Volume, by material and method

### Cs2PuO2Cl4 (C2/m)
| source | value | notes |
|---|---|---|
| r2SCAN+U | 29.96 Å³/atom | calculated |
| GGA-PBEsol | 28.32 Å³/atom | calculated |
| PET-OMat-S (machine-learned potential) | 32.64 Å³/atom | calculated |
| measured | 29.50 Å³/atom | 141 K, diffraction |
| measured | 28.58 Å³/atom | 100 K, diffraction |

### CsCl-type SmCd (Pm-3m)
| source | value | notes |
|---|---|---|
| GGA-PBEsol | 27.71 Å³/atom | calculated |
| MACE-MPA-0 (machine-learned potential) | 27.85 Å³/atom | calculated |
| r²SCAN | 27.27 Å³/atom | calculated |
| measured | 26.81 Å³/atom | diffraction |
| measured | 27.44 Å³/atom | diffraction |

### PbF4 (I4/mmm)
| source | value | notes |
|---|---|---|
| r²SCAN | 14.69 Å³/atom | calculated |
| HSE | 15.88 Å³/atom | calculated |
| GGA-PBE | 17.1 Å³/atom | calculated |
| measured | 14.48 Å³/atom | diffraction |

### NaBa4Al2B8O18Cl3 (P42nm)
| source | value | notes |
|---|---|---|
| r²SCAN | 13.95 Å³/atom | calculated |
| measured | 13.74 Å³/atom | 293 K, diffraction |

### BaSi6 (Cmcm)
| source | value | notes |
|---|---|---|
| DFT-LDA | 19.34 Å³/atom | calculated |
| GGA-PBE | 20.13 Å³/atom | calculated |
| r²SCAN | 20.05 Å³/atom | calculated |
| measured | 19.84 Å³/atom | 293 K, diffraction |

### anti-Ruddlesden-Popper Ba4Sb2O (I4/mmm)
| source | value | notes |
|---|---|---|
| HSE | 36.31 Å³/atom | calculated |
| DFT-LDA | 33.96 Å³/atom | calculated |
| GGA-PBEsol | 35.2 Å³/atom | calculated |
| measured | 33.55 Å³/atom | diffraction |

### Gd2CuO4 (I4/mmm)
| source | value | notes |
|---|---|---|
| HSE | 12.8 Å³/atom | calculated |
| GGA-PBEsol | 12.53 Å³/atom | calculated |
| GGA-PBE | 13.09 Å³/atom | calculated |
| measured | 12.75 Å³/atom | diffraction |

### CsFeS2 (Immm)
| source | value | notes |
|---|---|---|
| MACE-MPA-0 (machine-learned potential) | 26.98 Å³/atom | calculated |
| r²SCAN | 29.63 Å³/atom | calculated |
| GGA-PBE | 29.79 Å³/atom | calculated |
| measured | 28.79 Å³/atom | diffraction |

### LiIr3 (Imm2)
| source | value | notes |
|---|---|---|
| r²SCAN | 13.59 Å³/atom | calculated |
| GGA-PBE | 13.88 Å³/atom | calculated |
| GGA-PBEsol | 13.46 Å³/atom | calculated |
| measured | 13.57 Å³/atom | diffraction |

### MoP (P-6m2)
| source | value | notes |
|---|---|---|
| DFT-LDA | 13.97 Å³/atom | calculated |
| r²SCAN | 14.42 Å³/atom | calculated |
| GGA-PBE | 14.54 Å³/atom | calculated |
| measured | 14.35 Å³/atom | diffraction |

### ZnH2C4O4 (C2/c)
| source | value | notes |
|---|---|---|
| r²SCAN | 10.9 Å³/atom | calculated |
| measured | 10.84 Å³/atom | 298 K, diffraction |

### β-Ta (P-421m)
| source | value | notes |
|---|---|---|
| r²SCAN | 18.43 Å³/atom | calculated |
| measured | 18.44 Å³/atom | 295 K, diffraction |
| measured | 18.41 Å³/atom | diffraction |
| measured | 18.34 Å³/atom | diffraction |

### cubic Laves phase EuRh2
| source | value | notes |
|---|---|---|
| MACE-MPA-0 (machine-learned potential) | 18.71 Å³/atom | calculated |
| GGA-PBEsol | 17.63 Å³/atom | calculated |
| r²SCAN | 18.22 Å³/atom | calculated |
| measured | 17.73 Å³/atom | diffraction |

### C4H10CaN2O5 (P-1)
| source | value | notes |
|---|---|---|
| r2SCAN+rVV10 | 8.31 Å³/atom | calculated |
| measured | 8.92 Å³/atom | 296 K, diffraction |

### MnWO4 (P2/c)
| source | value | notes |
|---|---|---|
| DFT-LDA | 10.6 Å³/atom | calculated |
| HSE | 11.59 Å³/atom | calculated |
| GGA-PBEsol | 11.22 Å³/atom | calculated |
| measured | 11.58 Å³/atom | diffraction |

### KFe(SO4)2·H2O (P21/m)
| source | value | notes |
|---|---|---|
| r2SCAN+rVV10 | 11.62 Å³/atom | calculated |
| r2SCAN+U | 12.05 Å³/atom | calculated |
| measured | 11.94 Å³/atom | diffraction |